NaSmTe2 in R-3m by r2SCAN+rVV10 → shear modulus G 21 GPa, modulus of elasticity 52 GPa
BaPd2SnSb in P21/m, (010) surface plane by r²SCAN → specific surface energy 0.76 J/m²
nickel polonide (NiPo) in P63/mmc by r²SCAN → enthalpy of formation 0.04 eV atom⁻¹
Mg2TeSe in R3m, (11-20) surface plane by r²SCAN → VBM depth below vacuum 5.97 eV
LiEuCu2Ge2 in P-3m1 by r²SCAN → B_0 72 GPa
PaMnSi in Pnma by r²SCAN → B_0 102 GPa
YCu4Si2 in P42/mnm, (211) surface by r²SCAN → r2SCAN energy change on adsorption of H2 without dissociation -0.22 eV
Zr2InN in P63/mmc, (10-10) surface by RPBE (remark: on (10−10), next to Zr) → activation barrier E_a for H2O(ads) dissociation calculated with the RPBE functional 0.49 eV, H2O dissociation TS energy (RPBE) -0.061 eV, RPBE dissociative adsorption energy of H2O (adjacent fragments) -1.58 eV
Pd2Bi in I4/mmm by GGA-PBEsol → cell volume per atom 18.1 Å3/atom
cubic BaFeO3 in Pm-3m, (211) surface plane by r²SCAN (remark: on (211), N next to Fe, H to Ba, Fe and O) → NH3 dissociation barrier relative to the adsorbed molecule at the r2SCAN level 0.79 eV, r²SCAN barrier height E_b for dissociative chemisorption of gaseous NH3 0.09 eV, r2SCAN transition-state energy for NH3 dissociation 0.094 eV
La3Pt4In4 in Immm, (011) surface plane by r²SCAN → r2SCAN energy change on adsorption of H2S without dissociation -0.65 eV
SrBi2O4 in C2/m, (100) surface plane by r2SCAN+rVV10 → depth of the conduction band minimum below the vacuum level in semilocal DFT 1.74 eV, E_vac − E_VBM (semilocal DFT) 4.82 eV
V4GaAlN2 in P-6m2, (10-10) surface plane by r²SCAN → specific surface energy 1.73 J/m²
Hf2Mn3Ir in P63/mmc by r²SCAN (remark: the magnetic order is undecided) → total magnetic moment per atom 0.00 μ_B/atom
YTaN2 in Pnma by GGA-PBEsol → B_0 239 GPa
sulvanite-type Cu3TaS4 in P-43m by HSE → computed lowest direct bandgap 3.44 eV, computed E_g^SOC 2.89 eV; vs lab value: band gap = 2.75 eV (powder, optical measurement)